Simulation summary

Co in Fm-3m | CHGNet 0.3.0 (machine-learned potential) | volume 10.8 Å³ per atom [experiment: volume = 11.13 Å³/atom (diffraction)]
PdCrO₂ in #12, -3% uniaxial strain along [010] | DFT (PBE) | volume 11.2 Å³ per atom
Bi₂Se₂ICl in #31, on the lattice of Bi2S2ICl | r²SCAN+D3(BJ) | average nearest-neighbor distance 2.835 angstrom | average of the 3 shortest interatomic distances from the Se site 2.790 angstrom
Cd₃Zn₃S₅Se in #156 | DFT (LDA) | hole conductivity effective mass (directional harmonic mean) 0.306 m₀
CSi7 in P3m1, at 3 GPa | GFN1-xTB (tight binding) | density of states within about 0.2 eV of the Fermi energy 0.050 states/eV per atom
Pt₄GeSi₃ in #6, -1.5% uniaxial strain along [010] | WC | density of states within about 0.2 eV of the Fermi energy 0.233 states/eV per atom
MgZn₅Se₆ in #146 | HSE06@PBE | calculated band gap 2.53 eV
HfW₃Mo₂N₆ in #12, at 4 GPa | DFT (PBE) | maximum first-shell bond length around molybdenum 2.265 angstrom | relative volume variation -1.148 %
SnZr₃O₈ in #38, on the lattice of CeZr3O8 | rev-vdW-DF2 (remark: doubtful) | hole conductivity effective mass (directional harmonic mean) 1.920 m₀
ScZrPd4 in F-43m | DFT (PBEsol) | volume 16.8 Å³ per atom
La₂Ag₄PbGa in #166, +1.8% shear strain between [1-100] and [0001] | DFT (LDA) | average nearest-neighbor distance 2.903 angstrom | shortest Pb nearest-neighbour distance 3.121 angstrom | maximum first-shell bond length around lead 3.476 angstrom
BiInO₃ in #62, +2% biaxial strain in the (001) plane | DFT (PBE) | E_strained − E_unstrained 6.588 meV per atom | average in-plane stress (tensile positive) 3.817 GPa